Ba5Ta2O9Cl2 (P63/mmc): calculated and measured properties

Volume: calculated: r²SCAN 21.37 Å³/atom | experiment: 21.32 Å³/atom (150 K, diffraction)